We ran WC on SnGe [P-6m2] and found that its V/N is 28.4 A^3/atom.
We ran BEEF-vdW on KAuSe2 [P4/mbm] and found that its V/N is 29.7 A^3/atom. As measured, KAuSe2 (P4/mbm) has a volume of 27.16 Å³/atom (diffraction).
We ran MS-PBEl on MgSc2Pd3 [P4/mmm] and found that its V/N is 17.4 A^3/atom.
When Y2Pt2In [Immm] is calculated with SCAN+rVV10, the V/N is 21.4 A^3/atom.
We ran LDA on cubic CaTiO3 [Pm-3m] and found that its V/N is 11.0 A^3/atom. Measurements on CaTiO3 (Pnma) find a volume of 11.18 Å³/atom (298 K, diffraction).
When delta′-NbN [P6_3/mmc] is calculated with LDA, the V/N is 10.2 A^3/atom. Experimentally, NbN (P63/mmc) has a volume of 10.55 Å³/atom (diffraction).
We ran MS-B86bl on Mg4RhAg [P4/mmm] (at 3 GPa) and found that its V/N is 17.6 A^3/atom.
When PtTe [Cmcm] is calculated with PET-MAD-S 1.6 (machine-learned potential), the V/N is 21.9 A^3/atom. When PtTe (P63/mmc) is measured, the volume is 19.93 Å³/atom (diffraction).
We ran HSE06 on SrGa2P2 [R-3m] and found that its V/N is 22.5 A^3/atom.
When Ca2Cd2SiGe [Imma] is calculated with r2SCAN, the V/N is 23.5 A^3/atom.
When Sb2Ti4O11 [C2/m] is calculated with SevenNet-0+D3(BJ) (machine-learned potential), the V/N is 12.1 A^3/atom.
We ran PET-OMAD-S (machine-learned potential) on GaTaO4 [F-43m] and found that its V/N is 25.1 A^3/atom.
We ran SOGGA11 on In2GeSTe2 [P3m1] (remark: doubtful: it relaxed to a cell whose proportions differ from the given one's by over 8%) and found that its V/N is 25.1 A^3/atom.
When ScOBr [C2/m] is calculated with rVV10, the V/N is 20.0 A^3/atom. Experiment gives ScOBr (Pmmn) a volume of 20.36 Å³/atom (293 K, diffraction).
When Nb4Pt [Fmmm] is calculated with r2SCAN+D3(BJ)+SOC, the V/N is 17.1 A^3/atom.
When Ca4Pt2FeNiN2 [I4/mmm] (+1.6% biaxial strain in the (001) plane) is calculated with MACE-MPA-0 (machine-learned potential), the V/N is 18.0 A^3/atom.